Calculated properties

Formula & Symmetry & System & Functional & Result & measured \\
\hline
LiSc$_2$Ga$_2$ & P4/mbm & - & r2SCAN+rVV10 & density of states within about 0.2 eV of the Fermi energy 0.685 states/eV per atom & - \\
ordered Cd$_{0.5}$Mg$_{0.5}$Pt$_2$ & P$\bar{6}$ & - & PBE & density of states within about 0.2 eV of the Fermi energy 0.461 states/eV per atom & - \\
B2 RuAl & Pm-3m & - & r²SCAN & density of states within about 0.2 eV of the Fermi energy 0.757 states/eV per atom; ⟨v$_F$⟩ 5.815 10⁵ m/s; temperature of fusion (T$_{fus}$) 2633 K & melting point 2306 K \\
NbW & Cmmm & at 3 GPa & PBEsol & density of states within about 0.2 eV of the Fermi energy 0.608 states/eV per atom & - \\
HfSi2 & Fm-3m & - & SCAN & density of states within about 0.2 eV of the Fermi energy 0.778 states/eV per atom; ⟨v$_F$⟩ 5.256 10⁵ m/s & - \\
W$_4$Nb & R$\bar{3}$m & - & AM05 & density of states within about 0.2 eV of the Fermi energy 0.388 states/eV per atom & - \\
ZrGa2-type TiAl$_2$ & - & biaxially strained by -0.75% in the (001) plane & PBEsol & density of states within about 0.2 eV of the Fermi energy 0.425 states/eV per atom; strain energy E$_s$ 1.384 meV atom⁻¹; direction-averaged in-plane stress σ$_{ip}$ (positive for tension) -1.772 GPa & - \\
Ti$_3$CN & R$\bar{3}$ & - & PBE & density of states within about 0.2 eV of the Fermi energy 0.726 states/eV per atom & - \\